Simulation summary

## LiCu3TiTe4 in P-43m, +1.5% biaxial strain in the (111) plane
HSE06 results
atomic volume: 25.9 Å^3/atom

## Li2CuP in F-43m
r2SCAN+D4 results
atomic volume: 11.6 Å^3/atom
measured: Li2CuP (P-3m1): volume = 13.68 Å³/atom (diffraction)

## Hf$_{3}$PtSe$_{6}$Te$_{2}$ in P2/m
vdW-DF-C09 results
atomic volume: 25.1 Å^3/atom

## NaSbSe$_{2}$ in R$\bar{3}$m, ε$_{biax}$ = +1.5% in the (11$\bar{2}$0) plane
r2SCAN results
atomic volume: 26.4 Å^3/atom

## Ga2Al3As5 in I-4m2
r2SCAN results
atomic volume: 22.8 Å^3/atom

## titanium monosilicide in Cmcm
PET-MAD-S 1.6 (machine-learned potential) results
atomic volume: 14.8 Å^3/atom

## hexagonal boron nitride, +1.2% [1$\bar{1}$00] uniaxial strain
LDA results
atomic volume: 8.5 Å^3/atom
measured: unstrained BN (P63/mmc): volume = 9.04 Å³/atom (diffraction)

## Ge$_{3}$SeTe$_{2}$ in P3m1, ε$_{biax}$ = +1.2% in the (0001) plane
r2SCAN results
atomic volume: 26.7 Å^3/atom

## Co3NiSi8 in Pm-3m
optB88-vdW results
atomic volume: 13.0 Å^3/atom

## Ga2SbP in P-4m2
PET-OMAD-S+D3(BJ) (machine-learned potential) results
atomic volume: 23.2 Å^3/atom

## Ru2N in P63/mmc
r2SCAN+rVV10 results
atomic volume: 10.9 Å^3/atom

## ordered Zn$_{0.5}$Hg$_{0.5}$Se$_{0.25}$Te$_{0.75}$ in P3m1, ε$_{biax}$ = -2.4% in the (10$\bar{1}$0) plane
r2SCAN results
atomic volume: 29.8 Å^3/atom

## InAl$_{2}$Sn in Fm$\bar{3}$m
PET-OMAD-S (machine-learned potential) results
atomic volume: 21.6 Å^3/atom

## CaCuAl in P4/nmm
LDA results
atomic volume: 19.5 Å^3/atom

## CsAlBiH in P3m1
PBEsol results
atomic volume: 29.4 Å^3/atom

## Be2Hg2STe3 in Pmm2, -3% biaxial strain in the (001) plane
PET-OMAD-S+D3(BJ) (machine-learned potential) results
atomic volume: 24.0 Å^3/atom

## Sn2GeSi in R3m
PET-OMAD-S (machine-learned potential) results
atomic volume: 27.7 Å^3/atom

## SnPbBe$_{2}$SeTe$_{3}$ in Pm
SevenNet-l3i5 (machine-learned potential) results
atomic volume: 28.4 Å^3/atom

## Li2SnMg2Te4 in C2/m
PBEsol results
atomic volume: 29.4 Å^3/atom

## antifluorite magnesium silicide, -1% [111] uniaxial strain
vdW-DF3-opt2 results
atomic volume: 21.1 Å^3/atom
measured: unstrained Mg2Si (Fm-3m): volume = 21.34 Å³/atom (diffraction)

## Mo4STe7 in P3m1, -3% uniaxial strain along [0001]
r2SCAN+rVV10 results
atomic volume: 24.0 Å^3/atom

## MgCd$_{2}$STe$_{2}$ in P3m1
LDA results
atomic volume: 29.9 Å^3/atom

## Sc2In2AlN5 in R-3m, at 3 GPa
r2SCAN results
atomic volume: 11.2 Å^3/atom

## ordered Ge$_{0.8}$Sn$_{0.2}$S$_{0.2}$Se$_{0.8}$ in R3m, +2.25% [1$\bar{1}$00] uniaxial strain
r2SCAN+rVV10 results
atomic volume: 23.4 Å^3/atom

## ZrAs$_{2}$O$_{6}$F$_{2}$ in P$\bar{3}$m1, at 2 gigapascals
rVV10 results
remark: doubtful: it relaxed to a cell whose proportions differ from the given one's by over 8%
atomic volume: 13.3 Å^3/atom

## orthorhombic PdSn
rev-vdW-DF2 results
atomic volume: 20.5 Å^3/atom
measured: volume = 18.74 Å³/atom (diffraction)

## Ca2ICl3 in Cm
r2SCAN+D3(BJ) results
atomic volume: 31.6 Å^3/atom

## Ga$_{6}$AlAsSb$_{6}$ in Imm2, -1% [100] uniaxial strain
r2SCAN results
atomic volume: 27.8 Å^3/atom

## Cd2Zn3S4Se in I-4m2
r2SCAN results
atomic volume: 22.3 Å^3/atom

## ScBN$_{2}$ in R3m
r2SCAN results
atomic volume: 9.9 Å^3/atom

## Sr₂AsBr in R-3m, #166, +3.6% (0001) biaxial strain
TPSS results
atomic volume: 35.1 Å^3/atom

## CsRhTe$_{2}$ in R$\bar{3}$m
HSE06 results
atomic volume: 30.6 Å^3/atom